DFT results

Within GFN1-xTB (tight binding), Al3P2As (P3m1) (-2.4% strain applied along the [0001] axis) is found to have an atomic volume of 21.2 A^3/atom.
Within PET-MAD-S 1.6 (machine-learned potential), ordered SnSe0.5Te0.5 (R-3m) is found to have an atomic volume of 29.9 A^3/atom.
Si6CSn5 (Cm) (+2.4% strain applied along the [100] axis) was studied in PET-OMat-S (machine-learned potential), where its atomic volume equals 22.5 A^3/atom.
SnTiBa2O6 (P4/mmm) (biaxially strained by +1% in the (001) plane) was studied in DFT (PBE), where its atomic volume equals 14.1 A^3/atom.
HfTiSi4 (Amm2) was studied in DFT (PBE), where its atomic volume equals 15.4 A^3/atom.
Within DFT (PBEsol), AlGa3N2As2 (Cmm2) is found to have an atomic volume of 16.2 A^3/atom.
Experimentally, Ca2AsI (R-3m) has a volume of 31.10 Å³/atom (diffraction). Within DFT (PBEsol), Ca2AsI (R-3m) is found to have an atomic volume of 29.9 A^3/atom.
Within WC, Mo5W2 (C2/m) is found to have an atomic volume of 15.6 A^3/atom.
In the lab, unstrained Cu (Fm-3m) shows a volume of 11.81 Å³/atom (diffraction). Within GFN1-xTB (tight binding), hcp Cu (+1% strain applied along the [11-20] axis) is found to have an atomic volume of 14.0 A^3/atom.
WSSe (R3m) was studied in PBE+D3(BJ), where its atomic volume equals 18.5 A^3/atom.
SnMgSeTe (P-6m2) (at 1.5 GPa) was studied in DFT-LDA, where its atomic volume equals 33.2 A^3/atom.
In the lab, unstrained CrSi (P213) shows a volume of 12.33 Å³/atom (diffraction). Within DFT (PBEsol), CrSi (P2_13) (biaxially strained by +3% in the (001) plane) is found to have an atomic volume of 12.3 A^3/atom.
InAg2 (P6_3/mmc) (at 2.5 GPa) was studied in DFT (PBE), where its atomic volume equals 19.1 A^3/atom.
NiPt3Ge2Si2 (Pm) (-1.2% strain applied along the [001] axis) was studied in PET-OMat-S (machine-learned potential), where its atomic volume equals 15.3 A^3/atom.
In the lab, NbAs2 (C2/m) shows a volume of 18.01 Å³/atom (295 K, diffraction). NbAs2 (I4/mmm) was studied in r2SCAN meta-GGA, where its atomic volume equals 16.7 A^3/atom.
ordered Hg0.5Zn0.5S (R3m) (at 6 GPa) was studied in revTPSS, where its atomic volume equals 20.9 A^3/atom.